Simulation summary

Ti2ZnPb (P4/mmm, tetragonal) was studied in LDA, where its min. optical phonon freq. at Γ (imag. as negative) equals 127.0 cm-1.

BaGa3Mg (I4mm, tetragonal) was studied in r2SCAN, where its average volume per atom equals 24.1 Å3/atom.

Measurements on TiPt3 (P-3m1) find a volume of 14.61 Å³/atom (diffraction). Within PET-MAD-S 1.6 (machine-learned potential), TiPt3 (I4/mmm) is found to have an average volume per atom of 15.2 Å3/atom.

Cu2PbTe3 (Imm2, orthorhombic) was studied in rev-vdW-DF2, where its average volume per atom equals 31.1 Å3/atom.

Zr4RuCu (Cmmm) (-1% biaxial strain in the (100) plane) was studied in HSE06, where its min. optical phonon freq. at Γ (imag. as negative) equals 104.2 cm-1.

Zr2Pd2Ag2InAl (P-4m2, tetragonal) was studied in PBEsol, where its ρ(300 K) equals 41.6 uOhm cm.

NiCuTe (F-43m, cubic) (-3% biaxial (001) strain at constant perpendicular cell length) was studied in r2SCAN+SOC, where its density of states N(E) averaged over approximately EF ± 0.2 eV equals 0.467 states/eV per atom, its average band velocity magnitude at EF equals 6.427 10⁵ m/s, its total energy per atom referenced to zero strain equals 24.37 meV/atom and its average in-plane stress (tensile positive) equals -8.485 GPa.

ScRhNiCd (F-43m, cubic) was studied in r2SCAN, where its min. optical phonon freq. at Γ (imag. as negative) equals 145.3 cm-1.

La3RuZn2 (P4/mmm, tetragonal) was studied in PBEsol, where its ΔHf equals -0.19 eV per atom.

Within PBEsol, NaRbTe (F-43m, cubic) (remark: doubtful: two programs disagree under PBEsol) is found to have a polycrystalline transverse sound velocity of 1.023 km s⁻¹ and a Debye temperature ΘD from the average sound velocity of 99.49 K.

Within r2SCAN, Mg2AuCu3 (R-3m, rhombohedral) is found to have an average volume per atom of 15.2 Å3/atom.

Within HSEsol, Pd9AlIn2 (Immm, orthorhombic) (+1.6% isotropic strain within the (001) plane) is found to have an average volume per atom of 15.2 Å3/atom.